First-principles data

vacancy-ordered double perovskite Cs2WCl6 (Fm-3m) was studied in LAK, where its D(E) averaged from about 0.2 eV below to about 0.2 eV above E$_{F}$ equals 1.405 states/eV per atom.
Within PBEsol, SrAlGe (P-6m2) is found to have a D(E) averaged from about 0.2 eV below to about 0.2 eV above E$_{F}$ of 0.408 states/eV per atom, a mean Fermi velocity ⟨v$_{F}$⟩ of 5.990 10⁵ m/s, a direction-averaged ω$_{p}$ of 4.092 eV, an in-plane Drude plasma frequency of 4.410 eV, an unscreened plasma frequency along c of 3.369 eV and an orientation-averaged ρλ product of 18.55 10⁻¹⁶ Ω m².
AgCuAl2 (Fm-3m) (on the lattice of RhCuAl2) was studied in PBEsol, where its D(E) averaged from about 0.2 eV below to about 0.2 eV above E$_{F}$ equals 0.322 states/eV per atom, its mean Fermi velocity ⟨v$_{F}$⟩ equals 8.184 10⁵ m/s, its C$_{11}$ equals 160.4 GPa, its C$_{12}$ equals 195.2 GPa and its C$_{44}$ equals 46.80 GPa.
Within AM05, φ-AgIn$_{2}$ (I4/mcm, no. 140) is found to have a D(E) averaged from about 0.2 eV below to about 0.2 eV above E$_{F}$ of 0.399 states/eV per atom.
Within WC, C54 TiSi$_{2}$ (uniaxial strain ∥ [010]: +1.5%, transverse dimensions constant) is found to have a D(E) averaged from about 0.2 eV below to about 0.2 eV above E$_{F}$ of 0.367 states/eV per atom.
Within LDA, hcp Li is found to have a D(E) averaged from about 0.2 eV below to about 0.2 eV above E$_{F}$ of 0.495 states/eV per atom and a mean Fermi velocity ⟨v$_{F}$⟩ of 7.490 10⁵ m/s.
NiCuAl2 (P4/mmm) was studied in WC, where its D(E) averaged from about 0.2 eV below to about 0.2 eV above E$_{F}$ equals 0.224 states/eV per atom and its mean Fermi velocity ⟨v$_{F}$⟩ equals 9.305 10⁵ m/s.
Ta$_{2}$PtAl$_{5}$ intermetallic (P4/mmm, no. 123) was studied in PBEsol, where its D(E) averaged from about 0.2 eV below to about 0.2 eV above E$_{F}$ equals 0.800 states/eV per atom, its G$_{H}$ equals 62.80 GPa, its modulus of elasticity (Hill average) equals 165.6 GPa, its C$_{11}$ equals 228.5 GPa, its C$_{12}$ equals 146.3 GPa and its C$_{13}$ equals 99.97 GPa.
Within r²SCAN, rock-salt ScS (Fm-3m) (at 2 GPa) is found to have a D(E) averaged from about 0.2 eV below to about 0.2 eV above E$_{F}$ of 0.501 states/eV per atom, a mean Fermi velocity ⟨v$_{F}$⟩ of 7.661 10⁵ m/s, a direction-averaged ω$_{p}$ of 6.786 eV and an orientation-averaged ρλ product of 8.613 10⁻¹⁶ Ω m².
Within PBE, B33 TiNi (Cmcm) is found to have a D(E) averaged from about 0.2 eV below to about 0.2 eV above E$_{F}$ of 0.656 states/eV per atom and a mean Fermi velocity ⟨v$_{F}$⟩ of 2.136 10⁵ m/s.
Measurements on K (Im-3m) find a shear modulus of 1.3 GPa (bcc), a Young's modulus of 3.6 GPa (bcc), a C11 of 3.7 GPa (300 K) and a C12 of 3.14 GPa (A2, single crystal, 298 K, adiabatic). body-centered cubic K was studied in LDA, where its D(E) averaged from about 0.2 eV below to about 0.2 eV above E$_{F}$ equals 0.726 states/eV per atom, its mean Fermi velocity ⟨v$_{F}$⟩ equals 8.119 10⁵ m/s, its G$_{H}$ equals 1.44 GPa, its modulus of elasticity (Hill average) equals 3.92 GPa, its C$_{11}$ equals 5.10 GPa and its C$_{12}$ equals 4.33 GPa.
In$_{2}$NAs (P$\bar{4}$m2, no. 115) was studied in PBE, where its D(E) averaged from about 0.2 eV below to about 0.2 eV above E$_{F}$ equals 0.152 states/eV per atom.
Within PBE, NbP$_{2}$ (niobium phosphide) (P6/mmm, no. 191) is found to have a D(E) averaged from about 0.2 eV below to about 0.2 eV above E$_{F}$ of 0.704 states/eV per atom and a mean Fermi velocity ⟨v$_{F}$⟩ of 6.251 10⁵ m/s.
Within PBE, rock-salt SnAs (uniaxial strain ∥ [001]: +2%, transverse dimensions constant) is found to have a D(E) averaged from about 0.2 eV below to about 0.2 eV above E$_{F}$ of 0.340 states/eV per atom, a mean Fermi velocity ⟨v$_{F}$⟩ of 14.07 10⁵ m/s, a strain energy per atom of 4.071 meV/atom and a uniaxial stress (tension positive) of 2.558 GPa.
kotulskite (PdTe) (-0.75% (0001) biaxial strain) was studied in WC, where its D(E) averaged from about 0.2 eV below to about 0.2 eV above E$_{F}$ equals 0.497 states/eV per atom and its mean Fermi velocity ⟨v$_{F}$⟩ equals 5.872 10⁵ m/s.
HfZrNb2N4 (Cmmm) was studied in r²SCAN, where its D(E) averaged from about 0.2 eV below to about 0.2 eV above E$_{F}$ equals 0.430 states/eV per atom.